Simulation summary

Q: What does r²SCAN+rVV10 give for CdZnGe2As4 in #82?
A: The magnetization M is 0.00 Bohr magnetons per atom.

Task: estimate the HSE06 result for CuScTe2 in #156.
Answer: calculated E_g 0.88 eV

Task: estimate the Boltzmann equation in r²SCAN result for Zn2TeS in #8.
Answer: wave-like tunneling fraction of the lattice thermal conductivity at 300 K from the Boltzmann transport equation with r2SCAN 0.82 %, κ_ph anisotropy ratio (max/min, 300 K, r2SCAN-BTE) 1.27, lattice thermal conductivity along the least conductive direction at 300 K (BTE, r2SCAN) 9.62 W/m-K, mean relative phonon linewidth at 300 K (BTE, r2SCAN) 1.69 % and average κ_L (r2SCAN, 300 K) 10.9 W/m-K

Q: What does PBEsol give for TiWSi4 in P4/mmm?
A: The average volume per atom is 13.6 Å^3/atom.

Task: estimate the r²SCAN+rVV10 result for CaGe5P6Se17S in #7.
Answer: mass per unit volume 4.35 g/cm3, formation energy ΔE_cp relative to the most competing phases 51 meV atom⁻¹ and cohesive energy (E_coh) 3.41 eV per atom

Task: estimate the r²SCAN+rVV10 result for InSn4Sb7 in #164.
Answer: mass per unit volume 6.88 g/cm3, formation energy ΔE_cp relative to the most competing phases 39 meV atom⁻¹, cohesive energy (E_coh) 3.01 eV per atom and electronic density of states at the Fermi level N(E_F) 0.42 per eV per atom

Task: estimate the r2SCAN result for Ti6HgB8C in #160.
Answer: magnetization M 0.00 Bohr magnetons per atom

Task: estimate the r2SCAN result for ZnCrTe2 in #122.
Answer: average volume per atom 29.5 Å^3/atom

Q: What does PBEsol give for the (111) face of Co2P in #225 (spin-paired calculation)?
A: The work function φ is 4.52 eV.

Task: estimate the HSE06 result for HfAl4C4 in P63mc (temperature: 300).
Answer: lattice part of the thermal conductivity parallel to c at 300 K (Boltzmann transport theory, HSE06 hybrid DFT) 8.65 W/m-K

Task: estimate the r2SCAN result for Fe5O8 in R-3m.
Answer: site magnetic moment (max.) 3.56 μB, J_s 0.33 T, Fermi-level spin polarization magnitude 100 % and energy change from FM to the most stable non-FM ordering -405 meV per magnetic atom

Q: What does HSEsol give for SrSm2Se4 in #122 (remark: 4f levels left out)?
A: The calculated E_g is 2.44 eV.

Q: What does r²SCAN+DMFT at 600 K with a fixed double counting give for Co5In11 in #10 (double counting: fixed, bands: r2scan, kelvin: 600)?
A: The resistivity change with the assumed scattering rate scaled by 0.1 is 49 %.

Task: estimate the r²SCAN+rVV10, for the best-conducting or the mean polarisation result for NaNiGa2 in #63.
Answer: energy of the lowest-lying plasmon mode for the most conducting or the mean polarization 13.07 eV

Q: What does r²SCANh give for wurtzite LiF in P63mc?
A: The average volume per atom is 9.8 Å^3/atom.
In experiments on LiF (Fm-3m), the volume is 8.17 Å³/atom (diffraction).

Q: What does r2SCAN give for Mg3WN4 in #31?
A: The mass per unit volume is 5.05 g/cm3, the formation energy ΔE_cp relative to the most competing phases is -153 meV atom⁻¹ and the cohesive energy (E_coh) is 5.11 eV per atom.

Task: estimate the PBEsol result for Be5Si3 in #194.
Answer: magnetization M 0.00 Bohr magnetons per atom

Q: What does r2SCAN give for the (010) face of PbTi3O7 in #11?
A: The surface energy per unit area is 0.77 J/m^2.

Q: What does PBEsol give for InO in #166?
A: The mass per unit volume is 7.12 g/cm3, the formation energy ΔE_cp relative to the most competing phases is 98 meV atom⁻¹ and the electronic density of states at the Fermi level N(E_F) is 0.07 per eV per atom.

Task: estimate the HSE06 result for Sc2Se3 in #166.
Answer: calculated E_g 2.13 eV
Experiment gives Sc2Se3 (Fddd) a band gap of 2.13 eV.

Q: What does r2SCAN give for Fe3Co2 in #139?
A: The magnetization M is 2.47 Bohr magnetons per atom.

Q: What does PBEsol give for L12 MnNi3 in #221?
A: The electron-phonon resistivity at 300 K along the direction of highest conductivity is 5.82 micro-ohm cm, the average transport spin polarization P (phonon scattering only) is 62 %, the magnitude of the average transport spin polarization (electron–phonon scattering only) is 62 % and the phonon-limited current spin polarization P, maximized over direction is 62 %.

Task: estimate the r2SCAN result for the (100) face of Sc2Zr2GeO6(BO3)2 in #5.
Answer: surface energy per unit area 1.18 J/m^2

Task: estimate the r²SCAN0, of the electrons alone, at long wavelengths result for RbYHf2O6 in P2/m.
Answer: index of refraction (n) 1.693 and birefringence 0.129